| compound | space group | system | functional | result | measured |
|---|---|---|---|---|---|
| Li3ClF2 | I4/mmm | - | r2SCAN meta-GGA | density 2.29 g/cm³; formation energy ΔEcp relative to the most competing phases 38 meV per atom; cohesion energy 4.06 eV atom⁻¹ | - |
| cesium tantalum oxide (CsTaO3) | P4/nmm, no. 129 | - | r2SCAN meta-GGA | magnetic moment per atom 0.00 μB/atom | - |
| strontium lead oxide (Sr3PbO4) | Pm-3m, no. 221 | - | r²SCAN+rVV10 | density 6.50 g/cm³; formation energy ΔEcp relative to the most competing phases 22 meV per atom; cohesion energy 5.12 eV atom⁻¹ | - |
| La3BN3F3 | P63/m, no. 176 | temperature: 300 | r2SCAN meta-GGA | phonon thermal conductivity κph in the direction where it is highest, from the Boltzmann equation with r2SCAN at room temperature 7.59 W/(m·K); lowest directional κL at room temperature (r2SCAN) 3.74 W/(m·K); lattice thermal conductivity anisotropy κ_max/κ_min at room temperature (r2SCAN) 2.0; isotropic average of the lattice thermal conductivity tensor at room temperature without isotopic disorder (phonon Boltzmann equation, r2SCAN meta-GGA) 5.04 W/(m·K); relative coherence contribution to the lattice thermal conductivity at room temperature (BTE, r2SCAN) 5 %; four-phonon scattering rate of heat-carrying phonons normalized to their total rate at room temperature (Boltzmann equation, r2SCAN functional) 5 % | - |
| CsKTa2S6 | R3m | - | r2SCAN meta-GGA | theoretical Eg (direct) 0.97 eV | - |
| half-Heusler VNiSb | - | - | r2SCAN meta-GGA | magnetic moment per atom 0.67 μB/atom | - |
| CuSbS2 | Cmc21 | - | r²SCAN, of the electrons alone, at long wavelengths | real part of the refractive index 3.330; refractive index anisotropy (Δn) 0.198 | - |
| tetragonal LiLuF4 | - | - | HSE06 hybrid DFT | theoretical Eg (direct) 10.12 eV | band gap = 11.0 eV (scheelite) |
| Y5GeSi2 | Cmcm | - | r²SCAN+rVV10 | E_form -0.85 eV atom⁻¹ | - |
| Sr3Co(CN)3 | P63/m | temperature: 300 | Boltzmann equation in PET-OMat, on a structure that the potential relaxed and DFT didn't | relative coherence contribution to the lattice thermal conductivity at room temperature (BTE, machine-learned potential) 20 %; 4-phonon scattering normalised by total scattering for heat-transporting modes at room temperature (phonon Boltzmann equation, MLFF) 29 %; Λ at κ_cum/κL = 0.5 (MLP-based phonon BTE, 300 K) 13.8 nm | - |
| vanadium molybdenum boride (V2MoB4) | Immm, no. 71 | - | PBE, from the Fermi surface | ⟨ħω_p⟩ 4.98 eV | - |
| mercury beryllium fluoride (Hg3BeF4) | I-4, no. 82 | - | HSE06 hybrid DFT | theoretical Eg (direct) 3.18 eV | - |
| BaFeO2F | P4/mmm, no. 123 | - | HSE06 hybrid DFT | theoretical Eg (direct) 2.90 eV | - |
| Ir-Be compound IrBe2 | I4/mmm, no. 139 | - | DFT (PBEsol) | E_form -0.53 eV atom⁻¹ | - |
| Hf2MoGe2 | P4/mbm | no spin | r2SCAN meta-GGA | E_form -0.66 eV atom⁻¹ | - |
| Mo-Zn compound MoZn9 | P-3m1, no. 164 | - | DFT (PBEsol) | average linear CTE at room temperature from full quasi-harmonic PBEsol calculations 20.0 ppm/°C; magnitude ratio of negative to positive mode contributions to the CTE at room temperature (PBEsol) 0.0 %; PBEsol-calculated average linear TEC mismatch with a 21 × 10⁻⁶ K⁻¹ target at room temperature 3.2 ppm/°C | - |
| Cs2SnGeI6 | Cm, no. 8 | - | r²SCAN+rVV10 | atomic volume 44.6 Å³ per atom | - |
| Hg4H2ClF2 | P-1 | - | r²SCAN+rVV10, for the best-conducting or the mean polarisation | photon energy at which the imaginary part of the interband dielectric function reaches 1 (highest-conductivity polarization or polarization average) 0.33 eV; lowest plasmon energy for the most conductive or the average polarisation 4.86 eV | - |
| Li4(CN2)F2 | R-3m, no. 166 | - | HSE06 hybrid DFT | static dielectric constant 6.6 | - |
| lithium magnesium hydride (LiMgH3) | Pna21, no. 33 | - | r2SCAN meta-GGA | magnetic moment per atom 0.00 μB/atom | - |
| RbZn2As2H | P3m1, no. 156 | - | r2SCAN meta-GGA | theoretical Eg (direct) 0.49 eV | - |
| B3AsSe3S3 | Pa-3, no. 205 | gap: HSE06, wavelength: 589, thickness: 500 | r²SCAN with independent particles and HSE06's gap, at long wavelengths | independent-particle refractive index in the long-wavelength limit 2.14; static birefringence Δn (IPA) 0.000 | - |
| Mg3ZnAl3Si2 | P-62m | - | r2SCAN meta-GGA | magnetic moment per atom 0.00 μB/atom | - |
| BaTi2O5 | Cmm2 | - | r2SCAN meta-GGA | magnetic moment per atom 0.00 μB/atom | - |
| rubidium potassium bromide (RbKBr6) | P2/m, no. 10 | gap: HSE06, wavelength: 589, thickness: 500 | HSE06 (with r²SCAN's spin-orbit coupling added) | theoretical band gap in the presence of spin-orbit coupling 3.18 eV; theoretical band gap indirectness with SOC (E_dir − Eg) 0.11 eV | - |
| cesium lithium sulfide (CsLiS) | P4/nmm, no. 129 | - | r2SCAN meta-GGA | atomic volume 26.1 Å³ per atom | - |
| Li2NiGa | F-43m | - | DFT (PBEsol) | magnetic moment per atom 0.00 μB/atom | - |
| lead lanthanum aluminum sulfide (PbLaAlS4) | P21, no. 4 | - | HSE06 hybrid DFT | theoretical Eg (direct) 3.48 eV; theoretical band gap in the presence of spin-orbit coupling 3.03 eV | - |
| cesium potassium palladium carbide (CsKPdC2) | P3m1, no. 156 | - | HSE06 hybrid DFT | theoretical VBM–CBM gap 2.47 eV | - |
| beta-KBiSe2 | - | - | HSE06 hybrid DFT | theoretical Eg (direct) 2.10 eV | KBiSe2 (alloy, Fm-3m): band gap = 0.84 eV (diffuse reflectance) |
| La-Pd-Ga compound LaPd2Ga2 | I4/mmm, no. 139 | - | r2SCAN meta-GGA | density 8.27 g/cm³; cohesion energy 4.40 eV atom⁻¹; DOS at EF 0.712 per eV per atom | - |
| LiOH | P4/nmm, no. 129 | - | DD-r²SCANH | smallest vertical gap relative to the band gap Eg, both from DD-r2SCANH 0.00 eV | - |